Computed values

crystal	space group	system	functional	remark	calculated band gap [eV]	measured
monoclinic Zn<sub>2</sub>ScAl<sub>3</sub>O<sub>8</sub>	Cm	lattice fixed to that of Zn<sub>2</sub>GaAl<sub>3</sub>O<sub>8</sub>	DFT-LDA	-	2.70	-
monoclinic Nb<sub>2</sub>Mo<sub>4</sub>IrPt	Pm	-1.6% uniaxial deformation along [010]	DFT (PBEsol)	-	0.00	-
cubic Mg<sub>3</sub>CdS<sub>4</sub>	Pm-3m	-	HSE06@PBE	-	1.40	-
orthorhombic VWC	Pmn2<sub>1</sub>	-0.8% uniaxial deformation along [100]	DFT (PBE)	-	0.00	-
monoclinic TiTaNbC<sub>3</sub>	Pm	-	DFT (PBEsol)	-	0.00	-
Ti3W3Al2C4	P-3m1	-1.5% biaxial strain in the (10-10) plane	DFT (PBE)	-	0.00	-
MnP-type nickel monosilicide	-	4 GPa	r2SCAN meta-GGA	-	0.00	NiSi (Pnma) at ambient pressure: band gap 0 eV (metallic, no gap)
trigonal ReMoS<sub>2</sub>Te<sub>2</sub>	P3m1	+1.6% equibiaxial strain in (0001), other strain components zero	PBE+D3(BJ)	-	0.00	-
monoclinic Ga<sub>3</sub>AlAs<sub>4</sub>	Cm	-	PBE+D3(BJ)	-	0.75	Ga0.75Al0.25As (alloy, F-43m): band gap 1.81 eV (film, 300 K, direct, reflectivity)
hexagonal VReSe<sub>4</sub>	P-6m2	lattice fixed to that of WReSe<sub>4</sub>	PBE+D3(BJ)	-	0.00	-
body-centered tetragonal zinc oxide	-	-	r2SCAN meta-GGA	-	1.14	ZnO (hexagonal (C6v)): band gap 3.44 eV (single crystal, direct)
orthorhombic iron disulfide	-	biaxially strained by -2% in the (001) plane	HSE06 hybrid DFT	-	2.25	-
C15 Laves phase TaV<sub>2</sub>	-	+1.5% uniaxial deformation along [001]	r2SCAN meta-GGA	-	0.00	unstrained TaV2 (C-15, Fd-3m): band gap 0 eV (a metal, no gap)
TaWAs2	Pmm2	-2.4% biaxial strain in the (100) plane	r2SCAN meta-GGA	-	0.00	-
monoclinic ZnCdSSe	Pm	-	r2SCAN meta-GGA	-	1.40	Cd0.5Zn0.5S0.5Se0.5 (wurtzite, P63mc): band gap 2.43 eV (film, 300 K, optical transmission)
wurtzite beryllium oxide	-	biaxially strained by -1% in the (0001) plane	GW (G0W0@PBEsol)	-	10.56	unstrained BeO (wurtzite, P63mc): band gap 10.6 eV
trigonal MgZnO<sub>2</sub>	P-3m1	+2.4% uniaxial deformation along [11-20]	HSE06@PBE	-	3.67	Mg0.5Zn0.5O (alloy): band gap 4.5 eV (film, metastable solid solution)
orthorhombic Pb<sub>2</sub>BiNbO<sub>6</sub>	Amm2	biaxially strained by -1% in the (010) plane	HSE06@PBE	-	2.67	-
trigonal GeSi<sub>4</sub>C<sub>5</sub>	P3m1	-	GFN1-xTB (tight binding)	-	2.41	-
tetragonal GaAl<sub>2</sub>P<sub>3</sub>	I-4m2	-	DFT (PBEsol)	-	1.45	-
W2MoS4Se2	P3m1	-	HSE06@PBE	-	1.16	-
Cd2AsCl	P3m1	+2% uniaxial strain along [0001], other dimensions held	DFT (PBEsol)	-	0.00	-
trigonal Ba<sub>2</sub>OTe	P3m1	-	HSE06 hybrid DFT	-	2.02	Ba2OTe (P4/nmm): optical gap 3.0 eV (approximate value)
monoclinic SnC<sub>2</sub>O<sub>6</sub>	C2	-	HSE06+D3(BJ)-ATM	-	4.64	-
orthorhombic Ti<sub>3</sub>Ni<sub>2</sub>Al<sub>4</sub>	C222	-	DFT (PBEsol)	-	0.00	-
W2MoS6	-	sheet	DFT (PBE)	-	1.87	-
tetragonal Ir<sub>3</sub>Ag<sub>3</sub>Sb<sub>2</sub>	P4mm	-	r2SCAN meta-GGA	-	0.00	-
LaH3	Fm-3m	-1% uniaxial strain along [110]	DFT (PBE)	-	0.00	unstrained LaH3 (Fm-3m): optical gap 1.87 eV
trigonal SnSi<sub>2</sub>Ge<sub>3</sub>	P3m1	biaxially strained by -0.8% in the (11-20) plane	vdW-DF-C09	-	0.00	-
hexagonal SnZnTe<sub>2</sub>	P-6m2	-	PBE+D2	doubtful: the gap is so narrow that the bands may be crossed or inverted	0.07	-
tetragonal Ca<sub>2</sub>CuFeO<sub>4</sub>	P4/mmm	biaxially strained by +3.6% in the (001) plane	RPBE	-	0.00	-
tetragonal Ba<sub>3</sub>In<sub>2</sub>O<sub>6</sub>	I4/mmm	-1.2% uniaxial deformation along [001]	HSE06 hybrid DFT	-	2.27	unstrained Ba3In2O6 (tetragonal, I4/mmm): band gap 2.8 eV (powder)